HgCd2BeSe4 in Pm, No. 6 by DFT-PBE -> bulk modulus 49 GPa
SnSSe in P-3m1, No. 164, ε_biax = -0.8% in the (0001) plane by DFT (LDA) -> calculated band gap 0.6 eV [expt.: SnSSe (alloy, P-3m1): band gap = 1.59 eV (nanostructure, diffuse reflectance)]